HSEsol run on Cu₄NiIr₅ in P3m1 finished: density of states within about 0.2 eV of the Fermi level = 0.677 states/eV per atom
DFT-PBEsol run on fcc cobalt finished: density of states within about 0.2 eV of the Fermi level = 1.115 states/eV per atom, mean Fermi velocity = 3.825 10⁵ m/s, spin polarisation near the Fermi level = -73.81 %, shear modulus (Hill average) = 120.4 GPa, Young's modulus (Hill average) = 311.2 GPa, elastic constant C11 = 344.6 GPa [lab value: Young's modulus = 199.7 GPa (β (fcc), 298 K), C11 = 225 GPa (298 K); Co (P63/mmc): shear modulus = 77.5 GPa (0 K)]
WC run on AlTa₅C₂ in P6̄m2, with the lattice vectors of Hf₅AlC₂ finished: density of states within about 0.2 eV of the Fermi level = 0.733 states/eV per atom
DFT (LDA) run on InAlSb2 in P63mc finished: density of states within about 0.2 eV of the Fermi level = 0.356 states/eV per atom
DFT-r2SCAN run on NiPd₃Mn₄ in I4/mmm, with the lattice vectors of Mn₄Co₃Ni finished: density of states within about 0.2 eV of the Fermi level = 0.461 states/eV per atom, spin polarisation near the Fermi level = -52.51 %, largest spin moment on one atom = 3.857 μB, orbital moment of the most magnetic element = 0.010 μB
DFT (LDA) run on Ir4AgGa3 in P4/mmm (remark: doubtful) finished: density of states within about 0.2 eV of the Fermi level = 0.348 states/eV per atom
PBEsol+U+SOC run on Pd₅Ca in F4̄3m, with the lattice vectors of SrPd₅ finished: density of states within about 0.2 eV of the Fermi level = 0.750 states/eV per atom
DFT-PBEsol run on La3RuGa in Fmmm, +3% shear strain between [001] and [100] finished: density of states within about 0.2 eV of the Fermi level = 0.748 states/eV per atom, energy relative to the unstrained cell = 1.015 meV/atom, shear stress = 0.425 GPa
DFT-PBEsol run on PdBaS₂O in Cmcm finished: density of states within about 0.2 eV of the Fermi level = 0.489 states/eV per atom
r²SCAN+SOC run on RuCeAsO in P4/nmm finished: density of states within about 0.2 eV of the Fermi level = 0.717 states/eV per atom, largest spin moment on one atom = 0.664 μB, largest orbital moment on one atom, in size = 0.253 μB
rev-vdW-DF2 run on WV2Se4Te2 in P3m1, no spin finished: density of states within about 0.2 eV of the Fermi level = 0.966 states/eV per atom, energy relative to the ferromagnetic start = 53.21 meV per V atom
DFT-r2SCAN run on Co₂WNb₃Ge₃ in Amm2 finished: density of states within about 0.2 eV of the Fermi level = 0.483 states/eV per atom, spin polarisation near the Fermi level = 8.63 %, largest spin moment on one atom = 0.682 μB
vdW-DF-cx run on AgPd₂ in I4/mmm finished: density of states within about 0.2 eV of the Fermi level = 1.119 states/eV per atom, mean Fermi velocity = 3.086 10⁵ m/s
r²SCAN-L run on TaFeLaBaO₆ in I4̄, -0.8% strain applied along the [100] axis finished: density of states within about 0.2 eV of the Fermi level = 0.153 states/eV per atom, spin polarisation near the Fermi level = -100 %, largest spin moment on one atom = 3.559 μB
r²SCAN+rVV10 run on Fe₄YBaP₄ in P4/mmm, at p = 3 GPa finished: density of states within about 0.2 eV of the Fermi level = 0.550 states/eV per atom
r²SCAN+rVV10 run on cubic perovskite CaNbO3 in Pm-3m finished: density of states within about 0.2 eV of the Fermi level = 0.236 states/eV per atom
DFT-PBEsol run on AlMo₂N in P6₃/mmc, (112̄0) plane strained biaxially by +1% finished: density of states within about 0.2 eV of the Fermi level = 0.714 states/eV per atom, energy relative to the unstrained cell = 1.279 meV/atom, mean in-plane stress, positive in tension = 2.754 GPa
DFT-r2SCAN run on cubic Laves phase Cr₂Ta finished: density of states within about 0.2 eV of the Fermi level = 0.856 states/eV per atom, shear modulus (Hill average) = 84.11 GPa, Young's modulus (Hill average) = 227.7 GPa, elastic constant C11 = 349.4 GPa, elastic constant C12 = 214.6 GPa, elastic constant C44 = 97.53 GPa
DFT-r2SCAN run on Ga₃Ru₇ in C2/m finished: density of states within about 0.2 eV of the Fermi level = 0.759 states/eV per atom
DFT-r2SCAN run on Al₄CuNi₂ in R3̄m finished: density of states within about 0.2 eV of the Fermi level = 0.333 states/eV per atom
DFT-PBEsol run on CsEuTe2 in P63/mmc finished: density of states within about 0.2 eV of the Fermi level = 1.341 states/eV per atom, spin polarisation near the Fermi level = 82.14 %, largest spin moment on one atom = 6.351 μB
r²SCAN+SOC run on IrCoLa in Imma, at p = 5 GPa finished: density of states within about 0.2 eV of the Fermi level = 0.896 states/eV per atom
OFR2 run on PtCs₄O₄ in C2/m, (001) plane strained biaxially by -1.5% finished: density of states within about 0.2 eV of the Fermi level = 1.275 states/eV per atom
MS-PBEl run on NiPt₅Ge₃ in Amm2 finished: density of states within about 0.2 eV of the Fermi level = 0.279 states/eV per atom
DFT (LDA) run on FeUS₃ in Cmcm, +2.4% strain applied along the [001] axis finished: density of states within about 0.2 eV of the Fermi level = 1.425 states/eV per atom, spin polarisation near the Fermi level = 86.18 %, largest spin moment on one atom = 1.582 μB, energy relative to the unstrained cell = 3.521 meV/atom, uniaxial stress, positive in tension = 2.913 GPa
DFT-r2SCAN run on Pd₅Re in Cmmm, (001) plane strained biaxially by -2.4% finished: density of states within about 0.2 eV of the Fermi level = 0.921 states/eV per atom, energy relative to the unstrained cell = 16.76 meV/atom, mean in-plane stress, positive in tension = -7.795 GPa
DFT-HSE06 run on RhCa₂ in Fm3̄m finished: density of states within about 0.2 eV of the Fermi level = 0.621 states/eV per atom, mean Fermi velocity = 5.125 10⁵ m/s
MGGAC run on AlGa₃N₃As in Pm finished: density of states within about 0.2 eV of the Fermi level = 0.021 states/eV per atom
DFT-HSE06 run on CoMn₂Ge in F4̄3m (remark: doubtful: the run may have ended in a false, metastable or unconverged electronic or spin state) finished: density of states within about 0.2 eV of the Fermi level = 0.170 states/eV per atom, spin polarisation near the Fermi level = 62.07 %, largest spin moment on one atom = 3.985 μB
r²SCAN+rVV10 run on Al₂W₃Nb₂Ta in C2 finished: density of states within about 0.2 eV of the Fermi level = 0.948 states/eV per atom
rVV10 run on ZnGeTe in P3m1 finished: density of states within about 0.2 eV of the Fermi level = 0.368 states/eV per atom, mean Fermi velocity = 6.473 10⁵ m/s
DFT (LDA) run on MoW₆Nb in P4/mmm finished: density of states within about 0.2 eV of the Fermi level = 0.404 states/eV per atom